formula, space group, system, experiment, method, result
ScAu2Zn, P4/mmm, -, -, OFR2, energy of formation -0.6 eV per atom
KBiF6, P312, -, KBiF6 (P-4c2): volume 17.33 Å³/atom (diffraction), HISS, volume 21 Å³ per atom
MgAl2Si2, P-3m1, -, -, GGA-PBEsol, volume 19 Å³ per atom
V3Ag, Cmmm, -, -, GGA-PBEsol, lowest optical phonon at the zone centre (negative if imaginary) 35.54 cm⁻¹; electron-phonon coupling constant λ 0.852; electrons' mean free path at 300 K 2.744 nm
TiNb2Si2C5, P3m1, -, -, HSEsol, lowest optical phonon at the zone centre (negative if imaginary) 55.33 cm⁻¹
ordered MgS0.5Te0.5, R3m, +1.5% biaxial strain in the (0001) plane, -, r²SCAN, "energy relative to the unstrained cell 3.201 meV/atom; mean in-plane stress, positive in tension 1.236 GPa"
TiIn, Pmma, -, -, GGA-PBEsol, elastic Debye temperature 323.2 K
Zr2S, P63/mmc, -, -, r²SCAN, volume 20 Å³ per atom
ordered Mg0.2Zn0.8Se0.2Te0.8, Imm2, -, -, GGA-PBEsol, bulk modulus 49 GPa
Ta2IrAl3, P63/mmc, -, -, rev-vdW-DF2, energy of formation -0.6 eV per atom
TiNbGe2Si2, F222, -, -, r²SCAN, electron-phonon coupling constant λ 0.230; electrons' mean free path at 300 K 16.88 nm
MgYPdGa, F-43m, -, -, GGA-PBEsol, bulk modulus 84 GPa